First-principles data

r2SCAN gives TiMoPtCu (space group Pmmm) an electron-phonon resistivity at 300 K of 16.7 μΩ cm. PBEsol gives LiNOZr (space group #187) a ΔHf of -2.14 eV atom⁻¹. N12 predicts that BeCd3Te4 (space group I-42m) has a calculated band gap of 1.14 eV. HSE06+D3 predicts that RbTaSI4 (space group C2) has a calculated direct band gap of 2.328 eV. HISS gives AlCuW (space group #74) (on the lattice of TaCuAl) a calculated band gap of 0.00 eV. PBEsol gives FeCr2S4 (iron chromium sulfide) (space group #12) (-1.6% biaxial strain in the (001) plane) (remark: without LO-TO splitting) a highest Γ-point phonon frequency of 459 1/cm. When unstrained FeCr2S4 (cubic spinel, Fd-3m) is measured, the highest zone-centre phonon is 380 cm⁻¹ (single crystal, FIR reflectivity). rSCAN gives CdGaZr6 (space group #200) a N(E) within ~0.2 eV of EF of 0.540 states/eV per atom. PBEsol gives AuAlSnS4 (space group I-4) a ΔHf of -0.51 eV atom⁻¹.